Calculated properties

Experiment gives SiO2 (amorphous) an electron mass of 0.5 m_e (film, tunnelling effective mass, thermally grown thin oxide, Fowler-Nordheim tunnelling). PBE predicts that alpha-quartz SiO2 in P3121 (-1% biaxial strain in the (0001) plane) has an electron effective mass of 0.50 electron masses.

PBE+D3(BJ) gives Al5P3As2 in R3m an electron effective mass of 0.33 electron masses.

Measurements on SnO2 (P42/mnm) find an electron mass of 0.3 m_e (density-of-states). r2SCAN predicts that SnO2 in No. 180 has an electron effective mass of 0.36 electron masses.

r2SCAN gives ZnCaO2 in No. 187 an electron effective mass of 0.24 electron masses.

PBEsol predicts that Ge2Si3 in No. 44 (+1% [001] uniaxial strain, lateral dimensions fixed) has an electron effective mass of 0.26 electron masses.

PBEsol+D3(BJ) predicts that Ga3In9Se6TeS5 in No. 157 ((0001) biaxial strain, ε = -3%) has an electron effective mass of 0.13 electron masses.

r2SCAN predicts that Ge4SnSiN8 in R3m (+1% biaxial strain in the (0001) plane, other dimensions held) (remark: doubtful: the result may have an error that comes from the set-up or the analysis) has an electron effective mass of 0.30 electron masses.

r2SCAN gives Al3YLa2O9 in No. 164 (+1.6% [11-20] uniaxial strain, lateral dimensions fixed) an electron effective mass of 0.54 electron masses.

As measured, CdSe (F-43m) has an electron mass of 0.119 m_e (film, doped, 10.5 nm, 4.2 K, cyclotron resonance). GLLB-SC predicts that sphalerite-type CdSe has an electron effective mass of 0.10 electron masses.

rSCAN predicts that Zn2MgS3 in No. 156 has an electron effective mass of 0.21 electron masses.

PBE predicts that Hf2GeSiO8 in No. 82 ((100) biaxial strain, ε = -1%) (remark: doubtful) has an electron effective mass of 1.23 electron masses.

PBEsol predicts that cubic PbHfO3 in Pm-3m (at 3 GPa) has an electron effective mass of 0.26 electron masses.

PBE+D3 predicts that Zn3CdSe4 in No. 25 ((100) biaxial strain, ε = +1.2%) has an electron effective mass of 0.07 electron masses.

WC predicts that GeTiO3 in Pm-3m has an electron effective mass of 0.27 electron masses.

r2SCAN predicts that MgNaBO3 in No. 15 has an electron effective mass of 0.47 electron masses.

mBJ gives YGa2N3 in Immm an electron effective mass of 0.18 electron masses.

r2SCAN predicts that SnSiO4 in No. 12 has an electron effective mass of 0.55 electron masses.

Measurements on TiO2 (anatase, I41/amd) find an electron mass of 1 m_e (smallest effective mass, slightly oxygen-deficient). PBE predicts that TiO2 in No. 227 has an electron effective mass of 0.94 electron masses.

optB88-vdW gives Al3Ga2BN6 in No. 156 an electron effective mass of 0.30 electron masses.

r2SCAN predicts that Li3NaH8N4 in No. 5 (external pressure of 4.5 GPa) has an electron effective mass of 0.53 electron masses.

vdW-DF-cx predicts that NbTaLiNaO6 in No. 146 ((0001) biaxial strain, ε = +0.75%) has an electron effective mass of 1.02 electron masses.

GLLB-SC predicts that Mo4S7Se in No. 156 (external pressure of 1 GPa) has an electron effective mass of 0.63 electron masses.

r2SCAN predicts that GaAlNP in Pmc21 has an electron effective mass of 0.27 electron masses.

PBEsol gives Cd2SSe in P3m1 (+0.5% biaxial strain in the (0001) plane) an electron effective mass of 0.07 electron masses.

AM05 gives TiZrBa2O6 in No. 25 ((001) biaxial strain, ε = -2.25%) an electron effective mass of 0.68 electron masses.

r2SCAN+rVV10 gives InScY2N4 in No. 160 an electron effective mass of 0.40 electron masses.

PW91 predicts that Sn3SiC4 in No. 215 (remark: doubtful: the k-points may have missed a band edge, or a crossing of bands) has an electron effective mass of 0.62 electron masses.

PBEsol predicts that ZrSnSi2O8 in No. 38 (external pressure of 1.5 GPa) has an electron effective mass of 0.35 electron masses.

r2SCAN+D3(BJ)-ATM gives Ti2ZrBa3O9 in No. 38 (remark: doubtful: the result may have an error that comes from the set-up or the analysis) an electron effective mass of 0.75 electron masses.

AM05 gives cubic NaAsF6 in Fm-3m (on the lattice of NaPF6) an electron effective mass of 0.97 electron masses.

GLLB-SC predicts that NbTaO5 in No. 8 ((001) biaxial strain, ε = -2.25%) has an electron effective mass of 1.03 electron masses.

PBE+D3(BJ) predicts that Bi4O3S3 in No. 5 has an electron effective mass of 0.27 electron masses.